DFT results

Calculations on TlSn₂Sb (I4̄2d) with r2SCAN yield a volume of 37 Å³ per atom.
With r2SCAN, we obtain for antifluorite magnesium stannide (Fm3̄m) a volume of 26 Å³ per atom. Experimentally, it has a volume of 25.80 Å³/atom (diffraction).
With r2SCAN, we obtain for Co2CuTe (P-3m1) a volume of 17 Å³ per atom.
Calculations on zeta-Nb₄C₃ (spin-paired calculation) with r2SCAN yield a volume of 12 Å³ per atom.
With r²SCAN+rVV10, we obtain for Ba₂Pt₃Ge₃ (P6₃/mcm) a volume of 27 Å³ per atom.
Calculations on Al₂OSe₂ (R3̄m) with rev-vdW-DF2 yield a volume of 22 Å³ per atom.
With r2SCAN, we obtain for LiMg3Pd8Sn4 (Pm-3m) a volume of 16 Å³ per atom.
Calculations on Ca3LaGdTh3Br24 (Pm) with r²SCAN+rVV10 yield a volume of 29 Å³ per atom.